Simulation summary

[HSE06] CoHo3O6 [Cmc2_1] (remark: 4f levels left out): calculated band gap = 3.28 eV
[HSE06] Sr2OCN2 [R-3m]: calculated band gap = 4.90 eV
[HSE06] Cd4CaTe5 [I-4m2]: calculated band gap = 1.86 eV
[HSE06] perovskite holmium scandium oxide (remark: 4f levels left out): calculated band gap = 6.43 eV [measured: HoScO3 (Pnma): band gap = 5.95 eV (film, ellipsometry)]